DFT results

At the r²SCAN level, LiSr7Ir16O48 in Cm shows a heat of formation of -1.3 eV per atom.

According to r²SCAN+rVV10, Ge31 Se24 Tc1 Te8 in R3m, #160 has a heat of formation of -0.1 eV per atom.

At the r²SCAN+rVV10 level, AgAl5S8 in F-43m shows a heat of formation of -1.1 eV per atom.

According to r²SCAN, B4 Mn1 Pr1 in Pbam, #55 has a heat of formation of -0.5 eV per atom.

In experiments on BaO (Fm-3m), the formation enthalpy is -548 kJ/mol (298.15 K). At the r²SCAN level, rock-salt BaO in Fm-3m, #225 shows a heat of formation of -2.8 eV per atom.

At the r²SCAN+rVV10 level, Bi1 F13 O3 Zn7 in P-1, #2 shows a heat of formation of -2.3 eV per atom.

At the r²SCAN+rVV10 level, Bi1 Ge6 Sc3 Se12 in C2/m, #12 shows a heat of formation of -0.8 eV per atom.

According to GGA-PBEsol, Nb1 Sn3 in P42/mnm, #136 has a heat of formation of -0.1 eV per atom.

At the r²SCAN level, KScTe2 in I41/amd shows a heat of formation of -1.3 eV per atom.

At the r²SCAN level, O5 Si1 Sr3 in I4/mcm, #140 shows a heat of formation of -3.2 eV per atom.

According to HSE, O20 Sn7 Zr3 in P2/m, #10 has a heat of formation of -2.2 eV per atom.

According to r²SCAN, C6 Sc6 Sn2 W3 in P-31m, #162 has a heat of formation of -0.5 eV per atom.

When Mg1 Nb2 O6 (Pbcn) is measured, the formation enthalpy is -2576 kJ/mol (powder, DSC heat of reaction of MgO with Nb2O5). According to HSE, Mg1 Nb2 O6 in I41/amd, #141 has a heat of formation of -2.8 eV per atom.

At the HSEsol level, Bi1 Gd1 Ge26 Si26 in R3m, #160 shows a heat of formation of 0.0 eV per atom.

According to HSE, Mg5ZnO6 in C2/m has a heat of formation of -2.6 eV per atom.

According to r²SCAN, Y2GaHf3N3 in Cmcm has a heat of formation of -1.5 eV per atom.